Simulation summary

[PBEsol] Sr2CoCuP2 in P-6m2, hexagonal: mean atomic volume = 19.5 Å^3/atom
[ADP (force field)] A15 Cr: mean atomic volume = 13.3 Å^3/atom; vs experiment: Cr (Im-3m): volume = 11.99 Å³/atom (diffraction)
[GFN1-xTB (tight binding)] Sn2SiGe in P63mc, hexagonal: mean atomic volume = 27.8 Å^3/atom
[OFR2] Mo2IrPt5 in Amm2, orthorhombic: mean atomic volume = 15.0 Å^3/atom
[HSE06] K3NbO2S2 in Fmm2, orthorhombic: mean atomic volume = 27.8 Å^3/atom
[r²SCAN] AgAlS2 in P3m1, trigonal: mean atomic volume = 18.3 Å^3/atom; vs experiment: volume = 18.14 Å³/atom (diffraction)
[r²SCAN] Sr2CaGeTe4 in P2/m, monoclinic: mean atomic volume = 33.8 Å^3/atom
[HSE06] ScInGaAlO6 in R3, rhombohedral: mean atomic volume = 10.3 Å^3/atom
[HSE06+D3] Bi3SbSe8 in P1, triclinic: mean atomic volume = 29.3 Å^3/atom
[PBEsol] Mg2Al3GaTe8 in C2: mean atomic volume = 31.8 Å^3/atom
[r²SCAN+D3(BJ)] CdZn2S2Te in P3m1: mean atomic volume = 24.0 Å^3/atom
[r²SCAN] LaPd4Sn2 in P42/mnm: mean atomic volume = 19.9 Å^3/atom